Calculated properties

When Li3PSSe3 [#8] is calculated with HSE06 hybrid DFT, the volume per atom is 22.1 Å3/atom.
When Ba2SrCaCd [#123] is calculated with PET-OMat-S (machine-learned potential), the volume per atom is 55.0 Å3/atom.
When GaAl6P4As3 [#160] ((11-20) biaxial strain, ε = +1%) is calculated with PET-OMat-S (machine-learned potential), the volume per atom is 22.3 Å3/atom.
When GePb2Si2C4Sn [P1] (+1% uniaxial strain along [001]) is calculated with r2SCAN meta-GGA, the volume per atom is 16.3 Å3/atom.
When Na8Se3O [#221] is calculated with PET-OMAD-S (machine-learned potential), the volume per atom is 22.8 Å3/atom.
When beta-PtO2 [Pnnm] (-1.5% uniaxial strain along [001]) is calculated with PET-OMAD-S+D3(BJ) (machine-learned potential), the volume per atom is 10.4 Å3/atom.
We ran r2SCAN meta-GGA on Zn6SSeTe4 [P3m1] and found that its volume per atom is 26.1 Å3/atom.
When BiInO3 [#8] is calculated with MACE-MPA-0 (machine-learned potential), the volume per atom is 17.1 Å3/atom. When BiInO3 (Pna21) is measured, the volume is 13.99 Å³/atom (diffraction).
When TiSi3C4 [P3m1] (+1.6% uniaxial strain along [0001]) is calculated with DFT (PBEsol), the volume per atom is 11.1 Å3/atom.
When Ba2IrO4 [#139] ([110] axis strained uniaxially by -1.5%) is calculated with HSE06 hybrid DFT, the volume per atom is 15.0 Å3/atom.
When BaHOBr [#186] is calculated with r2SCAN meta-GGA, the volume per atom is 23.8 Å3/atom.
When Hg5S2Se3 [#160] is calculated with PET-OMat-S+D3(BJ) (machine-learned potential), the volume per atom is 28.0 Å3/atom.
When YRu2GeAs [#107] is calculated with r2SCAN meta-GGA, the volume per atom is 17.5 Å3/atom.
We ran r2SCAN meta-GGA on ZnGa4P4S [#160] ((11-20) biaxial strain, ε = +0.5%) and found that its volume per atom is 20.3 Å3/atom.
When TaWGe2 [Pm] is calculated with DFT (PBEsol), the volume per atom is 16.3 Å3/atom.
We ran AM05 on MgCu2O4 [#88] and found that its volume per atom is 9.7 Å3/atom.
When HfCu3 [#221] is calculated with optB88-vdW, the volume per atom is 14.6 Å3/atom.
When Ta3MoW4 [#123] is calculated with r2SCAN meta-GGA, the volume per atom is 16.5 Å3/atom.
When 18R-ZnS is calculated with DFT (PBEsol), the volume per atom is 19.2 Å3/atom. Experimentally, ZnS (P63mc) has a volume of 19.81 Å³/atom (diffraction).
We ran HSE06 hybrid DFT on MgP2O6 [#12] and found that its volume per atom is 11.4 Å3/atom.
When BaPdZn2Si [#107] is calculated with HISS, the volume per atom is 20.8 Å3/atom.
When IrPdCuGa [#216] (under 10 GPa pressure) is calculated with DFT-LDA, the volume per atom is 12.5 Å3/atom.
We ran r2SCAN meta-GGA on Mg5HgS2Te4 [#156] and found that its volume per atom is 30.1 Å3/atom.
When Nb2Ni3Co [R-3m] (at 2.5 GPa) is calculated with DFT (PBEsol), the volume per atom is 12.3 Å3/atom.